Computed values

| Formula | Symmetry | Method | R2SCAN gap without the coupling [eV] | expt. |
|---|---|---|---|---|
| Zn4PtCa | F-43m | r²SCAN | 0.08 | - |
| VHgLiO4 | P-421m | r²SCAN | 2.82 | - |
| C19H15N3 | P-1 | r²SCAN | 3.02 | - |
| Rb2Ge2Se5 | C2/c | r²SCAN | 2.01 | - |
| Mg2HgZn2Se5 | I-4m2 | r²SCAN | 1.45 | - |
| KMgAsSe3 | P21/m | r²SCAN | 1.27 | - |
| SnZn2GeN4 | I-4 | r²SCAN | 1.16 | - |
| ZnRbP3O9 | R32 | r²SCAN | 5.65 | - |
| MgBiS2Cl | C2/m | r²SCAN | 2.67 | - |
| CuLa2CsSe4 | Cmcm | r²SCAN | 1.21 | - |
| TiGaInF6 | C2 | r²SCAN | 2.04 | - |
| BeK2SiSe4 | Fddd | r²SCAN | 2.60 | - |
| beta-VNaO3 | - | r²SCAN | 3.37 | VNaO3 (C2/c): band gap 3.1 eV (powder, 295 K, diffuse reflectance) |
| In10NiS10 | Pbam | r²SCAN | 0.15 | - |
| Cs2OHAt | P21/m | r²SCAN | 3.46 | - |
| Re2P5 | P-1 | r²SCAN | 0.65 | - |
| Al3RbCs2F12 | R-3m | r²SCAN | 8.00 | - |
| Ag2CePbBr8 | P-1 | r²SCAN | 0.42 | - |
| C17H14FeO3 | P-1 | r²SCAN | 2.56 | - |
| RbSbOSe | Cc | r²SCAN | 2.18 | - |
| CuRb3Si4 | Pmmn | r²SCAN | 1.20 | - |
| ZnBeNaAs2 | C2/m | r²SCAN | 0.49 | - |
| C11H9ClN4OS2 | P-1 | r²SCAN | 2.89 | - |
| ScYO2Te | P21/m | r²SCAN | 1.63 | - |